Computed values

compound  symmetry  system  theory  remark  result  lab value
W2MoCrN4  #156  +2% biaxial strain in (10-10), no Poisson relaxation  PBE  doubtful  average nearest-neighbour interatomic distance 2.144 angstrom; shortest center-to-vertex distance in the Cr coordination polyhedron 2.063 angstrom; longest Cr bond length in the first coordination shell 2.209 angstrom  -
FeCo2  #160  (10-10) plane strained biaxially by -1.5%  SevenNet-l3i5 (machine-learned potential)  -  strain energy E_s 5.435 meV per atom; ⟨σ_∥⟩ (tension positive) -4.909 GPa  -
wurtzite aluminum antimonide  -  (0001) plane strained biaxially by +2.4%  PBE  -  average volume per atom 31.4 A^3/atom  unstrained AlSb (F-43m): volume 28.86 Å³/atom (diffraction)
BiCl3 (bismuth chloride)  #162  -  HSE06@PBE  -  calculated band gap 3.90 eV  -
VSnZrSe6  #156  -  LDA  -  magnetization M 0.12 μB/atom  -
Sn4C3Ge  #156  uniaxial strain ∥ [1-100]: +1%  rev-vdW-DF2  -  ⟨ε_⊥⟩ -0.334 %  -
AlNbO4  P21  -  PBEsol  -  bulk modulus 225 GPa  -
Al2CS  #160  uniaxial strain ∥ [11-20]: +1%  PBE0  -  calculated band gap 2.30 eV  -
Ta2NbN3  #189  under 8 GPa  PBEsol  -  a-axis length 5.140 angstrom; lattice parameter c 2.871 angstrom; density 12.56 g/cc; average nearest-neighbour interatomic distance 2.067 angstrom; shortest center-to-vertex distance in the Ta coordination polyhedron 2.133 angstrom; longest Ta bond length in the first coordination shell 2.133 angstrom  -
PbLaV2O5  #123  -  CHGNet 0.3.0 (machine-learned potential)  -  frequency of the lowest Γ-point optical mode (negative values denote imaginary frequencies) -75.44 cm^-1  -
SiGe5N8  #6  (001) plane strained biaxially by +1.6%  SevenNet-l3i5+D3(BJ) (machine-learned potential)  -  average volume per atom 12.3 A^3/atom  -
PtNiAl3  #156  (11-20) plane strained biaxially by -1.5%  PET-OMat-S (machine-learned potential)  -  strain energy E_s 5.980 meV per atom; ⟨σ_∥⟩ (tension positive) -4.354 GPa  -
CoNiGeSi  P21  -1.5% biaxial strain in the (100) plane, other dimensions held  PW91  doubtful: it includes the strain energy of another functional's geometry  strain energy E_s 6.459 meV per atom  -
GaNbO4 (gallium niobate)  #26  +2.25% shear deformation between [100] and [010]  HSE06@PBE  -  calculated band gap 4.32 eV  -
RbTaO3  R3m  -  PBE  -  static k value 42.1  RbTaO3 (Pm-3m): static permittivity 1500 (300 K, LCR meter)
ZrW5N6  #162  uniaxial strain ∥ [1-100]: +1%  PET-OMAD-S (machine-learned potential)  -  strain energy E_s 1.246 meV per atom; uniaxial stress (+ tensile, − compressive) 3.800 GPa  -